{"compound": "BaAu2SiTe3Se", "space_group": "Cm", "method": "LDA", "remark": "doubtful: it includes the strain energy of another functional's geometry", "ΔE_f [eV/atom]": -0.5}
{"compound": "LaOs2Al2B", "space_group": "#123", "method": "HSE06", "remark": "doubtful: it includes the strain energy of another functional's geometry", "ΔE_f [eV/atom]": -0.6}
{"compound": "ZnAlSiN3", "space_group": "P21", "method": "vdW-DF-cx", "remark": "doubtful: it includes the strain energy of another functional's geometry", "ΔE_f [eV/atom]": -1.1}
{"compound": "Mg2PSb3", "space_group": "#36", "method": "LDA", "ΔE_f [eV/atom]": 0.0}
{"compound": "IrGe", "space_group": "#198", "method": "LDA", "ΔE_f [eV/atom]": -0.2, "measured": "IrGe (Pnma): formation enthalpy -66.2 kJ/mol (by direct synthesis calorimetry)"}
{"compound": "GaB4As3Sb2", "space_group": "R3m", "method": "rVV10", "remark": "doubtful: it includes the strain energy of another functional's geometry", "ΔE_f [eV/atom]": 0.3}
{"compound": "SrCu2Al3", "space_group": "#191", "method": "AM05", "ΔE_f [eV/atom]": -0.3}
{"compound": "Ac4N2Se3", "space_group": "C2/m", "method": "PBEsol", "ΔE_f [eV/atom]": -1.8}